Computed values

spline MEAM (force field) gives body-centered cubic elemental tantalum (biaxially strained by +1% in the (001) plane) a volume of 18.5 Å³/atom. Experiment gives unstrained Ta (Im-3m) a volume of 18.06 Å³/atom (diffraction).